TaO (space group R-3m), at 4 GPa | vdW-DF3-opt1 | V/N 10.8 Å^3/atom; vs experiment: TaO (Fm-3m) at ambient pressure: volume 10.81 Å³/atom (diffraction)
SnSiO4 (space group I41/a) | MACE-MPA-0+D3(BJ) (machine-learned potential) | V/N 9.9 Å^3/atom